Simulation summary

Compound & Space group & System & Functional & Remark & Result & expt. \\
\hline
BaPt3Cu2 & No. 191 & - & PET-OMat-S (machine-learned potential) & - & elastic constant C44 51.28 GPa; Poisson's ratio (Hill average) 0.311; longitudinal speed of sound in a polycrystal 3.829 km/s; transverse speed of sound in a polycrystal 2.004 km/s; elastic Debye temperature 252.4 K & - \\
ordered Hf0.5Zr0.5S0.75Se1.25 & No. 156 & - & LDA & doubtful: the gap is so narrow that the bands may be inverted & hole mass (harmonic mean over directions) 0.242 m_e & - \\
NaZnAsO4 & No. 82 & uniaxial strain ε = +2% along [100] & r²SCAN & doubtful: two programs disagree under PBEsol & shortest distance from O to its first shell of neighbours 1.692 Å; longest distance from O to its first shell of neighbours 1.695 Å & - \\
Sc6P3TeSe2 & No. 12 & fixed Sc6As3TeSe2 cell & TM & - & density of states within about 0.4 eV of the Fermi level 0.423 states/eV per atom & - \\
GaNbF6 & No. 225 & - & LAK & - & calculated smallest direct gap 3.860 eV & - \\
ordered Hg0.25Mg0.75Se0.75Te0.25 & No. 156 & (11-20) in-plane biaxial strain of -1.2% & r2SCAN+D3(BJ)-ATM & - & energy relative to the unstrained cell 1.570 meV/atom; mean in-plane stress, positive in tension -0.729 GPa & - \\
SiC & No. 44 & P = 4 GPa & GGA-PBEsol & - & volume 11.0 Å³/atom & SiC (R3m) at ambient pressure: volume 10.36 Å³/atom (diffraction) \\
NaHS & I4/m & -1.2% biaxial strain in the (001) plane & PBEsol+D3 & - & volume 15.6 Å³/atom & - \\
CsBrF2 & No. 58 & - & r2SCAN+D3(BJ)-ATM & doubtful & mean electron effective mass 2.43 m_e & - \\
ScNi4Cu & No. 216 & P = 6 GPa & MACE-MPA-0 (machine-learned potential) & - & lowest optical phonon at the zone centre (negative if imaginary) 105.4 cm⁻¹ & - \\
SrGeS2 & No. 166 & - & HSE & - & lowest optical phonon at the zone centre (negative if imaginary) -58.26 cm⁻¹ & - \\
TaMoW2 & No. 10 & - & WC & - & density of states within about 0.2 eV of the Fermi level 0.384 states/eV per atom; mean Fermi velocity 7.462 10⁵ m/s & - \\
CaCuO2 & No. 123 & uniaxial strain ε = +2% along [100] & GGA-PBEsol & - & density of states within about 0.2 eV of the Fermi level 0.179 states/eV per atom; mean Fermi velocity 6.613 10⁵ m/s; energy relative to the unstrained cell 3.341 meV/atom; uniaxial stress, positive in tension 4.542 GPa & - \\
ordered LaGaTe0.5Se1.5 & No. 6 & - & r²SCAN & - & calculated band gap 0.76 eV & - \\
Sn5Se6 & C2/m & - & MACE-MPA-0 (machine-learned potential) & - & shear modulus (Hill average) 16.25 GPa; Young's modulus (Hill average) 41.37 GPa; Poisson's ratio (Hill average) 0.273; longitudinal speed of sound in a polycrystal 3.012 km/s; transverse speed of sound in a polycrystal 1.683 km/s; elastic Debye temperature 183.5 K & - \\
ScLaPt2Al2 & No. 164 & P = 8 GPa & HISS & - & calculated band gap 0.00 eV & - \\
FeSbS & P21/c & - & HSE & - & calculated smallest direct gap 1.765 eV & - \\
Zn4SSe2Te & Pmm2 & - & HISS & - & calculated smallest direct gap 2.478 eV & - \\
TiPdSn & P63/mmc & - & SCAN+rVV10 & - & formation energy -0.62 eV/atom & - \\
Zr6PtSi2 & No. 189 & - & r²SCAN & - & density of states within about 0.2 eV of the Fermi level 0.937 states/eV per atom & - \\
ScGa2Al2N5 & R3m & -1% biaxial strain in the (0001) plane & evGW0@r2SCAN & - & calculated band gap 4.01 eV & - \\
Sn2Pb2S2TeSe & Pm & - & r2SCAN+rVV10 & - & mean electron effective mass 0.28 m_e & - \\
PbCl4 & No. 121 & P = 4.5 GPa & r2SCAN+D3(BJ) & - & lowest optical phonon at the zone centre (negative if imaginary) 63.89 cm⁻¹ & - \\
ZrTaTi2 & No. 225 & - & r²SCAN & - & volume 18.5 Å³/atom & - \\